Simulation summary

| crystal | space group | system | method | remark | result | experiment |
|---|---|---|---|---|---|---|
| IrNbSi | F-43m | - | r2SCAN meta-GGA | - | average volume per atom 17 Å³/atom | IrNbSi (Pnma): volume 14.76 Å³/atom (diffraction) |
| AsCsCu3KPRb | R3m | 2/2 superlattice | r2SCAN meta-GGA | - | orientationally averaged effective hole mass (harmonic average) 1.433 mₑ | - |
| CdHgO2 | P21/c | 2/2 superlattice | HSE06+D3(BJ) | - | calculated band gap 1.1 eV | - |
| AlGaNp | P6/mmm | 1/1 superlattice | DFT (PBEsol) | - | formation energy 0.0 eV per atom | - |
| InSb2Se | - | atomically thin sheet, bilayer, parallel stacking, Sb over Se | HSE03 | - | calculated band gap 0.0 eV | - |
| CuGaNSr | P4/nmm | - | PET-MAD-S 1.6 (machine-learned potential) | - | elastic stiffness coefficient c44 31.50 GPa; Poisson's ratio ν_H in the Hill approximation 0.318; longitudinal sound velocity v_l (polycrystalline) 4.724 km/s; aggregate shear-wave velocity V_S 2.440 km/s; θ_D from elastic constants 315.2 K | - |
| Br2Cl2LiTl | P21/m | 2/2 superlattice | rev-vdW-DF2 | - | mean Cl–neighbor distance (3 nearest neighbors) 2.620 Å; mean Br–neighbor distance (3 nearest neighbors) 2.801 Å | - |
| Cl5K2Ti | P4/mmm | - | DFT (PBEsol) | - | net spin moment 0.1 μB/atom | - |
| FSSc | P4/nmm | - | PET-MAD-S 1.6 (machine-learned potential) | - | average volume per atom 14 Å³/atom | - |
| KEuO2 | R-3m | - | MS-PBEl | - | near-Fermi-level density of states (DOS, window half-width ≈ 0.4 eV) 0.598 states/eV per atom; spin polarization ratio near the Fermi energy 100 %; maximum local spin moment 6.065 Bohr magnetons | - |
| InPdPtY | P63mc | - | vdW-DF3-opt1 | - | near-Fermi-level density of states (DOS, window half-width ≈ 0.4 eV) 0.531 states/eV per atom | - |
| GeNdRe | P4/nmm | - | r2SCAN meta-GGA | - | average volume per atom 21 Å³/atom | - |
| BrClILa | Pm | 3/3 superlattice | r2SCAN meta-GGA | - | average volume per atom 32 Å³/atom | - |
| Co4NiPt | P6/mmm | - | PBEsol+SOC | - | near-Fermi-level density of states (DOS, window half-width ≈ 0.4 eV) 1.113 states/eV per atom; maximum local spin moment 1.723 Bohr magnetons; magnitude of the largest atomic orbital magnetic moment 0.090 Bohr magnetons | - |
| C4HfNbSi2 | Pm | 1/1 superlattice | r2SCAN meta-GGA | - | average volume per atom 12 Å³/atom | - |
| C2GaHf4In | P-3m1 | 3/3 superlattice | r2SCAN+SOC | doubtful: it includes the strain energy of another functional's geometry | formation energy -0.8 eV per atom | - |
| PdRuY | Imma | - | TM | doubtful: it includes the strain energy of another functional's geometry | formation energy -0.5 eV per atom | - |
| Li2TaNbO4 | P-3m1 | 2 + 2 superlattice | TASK | - | average electron effective mass 2.00 mₑ | - |
| GeIr | Pnma | - | LAK | doubtful | RI at 589 nm 3.570 | - |
| CrMoO4 | R3m | 1/1 superlattice | rev-vdW-DF2 | - | reflectivity at 589 nm 45.41 %; RI at 589 nm 3.268; k (589 nm) 2.393; RI at 193 nm 2.280; k (193 nm) 2.353 | - |
| GeIr2P2Si | Pm | 1/1 superlattice | BLYP | - | average volume per atom 17 Å³/atom | - |
| Co4GeMn2Si | P4/mmm | 1/1 superlattice | HSE06 hybrid DFT | doubtful: it includes the strain energy of another functional's geometry | formation energy -0.3 eV per atom | - |
| CdPb2S2Se2Sn | Pm | 1/1 superlattice | r2SCAN meta-GGA | - | calculated band gap 0.0 eV | - |
| O8Si2TiZr | I-4m2 | 1/1 superlattice | rigid-ion Morse (force field) | - | average volume per atom 11 Å³/atom | - |